monoclinic TaZrSe2Te2 (P2/m), neutral zirconium vacancy, relative to the pure elements, supercell of 24 atoms by DFT (PBEsol) => defect formation energy 3.89 eV
orthorhombic ordered Sn0.5Si0.5O2 (Cmmm), (010)-oriented surface, 12.8 Å thick film by DFT-LDA => calculated band gap 1.63 eV
orthorhombic CoMnSi (Pnma), (001)-oriented surface, 6.8 Å thick film by DFT (PBE) (remark: doubtful: it includes the strain energy of another functional's geometry) => surface formation energy 2.51 J m-2
scheelite-type TcKO4 (I4_1/a) by SevenNet-l3i5 (machine-learned potential) => formation energy -1.70 eV/atom; vs experimental value: formation enthalpy = -1022 kJ/mol (assessed cycle from measured solution and combustion enthalpies)
trigonal AuSb2GaTe5 (P3m1), neutral gallium vacancy, relative to the pure elements, supercell of 36 atoms by DFT (PBE) (remark: doubtful: it includes the strain energy of another functional's geometry) => defect formation energy 1.01 eV
R-Nb2O5 (C2/m) by DFT-LDA => calculated band gap 2.31 eV; vs experimental value: Nb2O5 (amorphous): band gap = 3.4 eV
rock-salt ZnO (Fm-3m) by DFT (PBEsol) => calculated minimum vertical band gap 1.907 eV; vs experimental value: ZnO (P63mc): band gap = 3.37 eV (powder, 10 K, photoluminescence)
rhombohedral ordered AlP0.75As0.25 (R3m), (11-20)-oriented surface, 7.9 Å thick film by PBE+D3(BJ) (remark: doubtful: it includes the strain energy of another functional's geometry) => surface formation energy 1.06 J m-2
tetragonal Co2CaAs2 (I4/mmm), (101)-oriented surface, 7.4 Å thick film by DFT-LDA => E_vac − EF 4.72 eV
HfWO4 (Cmmm) by DFT-LDA => density of states within about 0.2 eV of the Fermi energy 0.715 states/eV per atom
ThCr2Si2-type BaRh2As2 (I4/mmm), (101) surface, 11.5 Å film by r²SCAN+rVV10 => density of states within about 0.2 eV of the Fermi energy 0.471 states/eV per atom
HfO2 (C2/m), (100) surface, 18.9 Å film by DFT (PBE) => electron affinity (EA) 2.14 eV; vs experimental value: HfO2 (phase not stated): electron affinity = 2.5 eV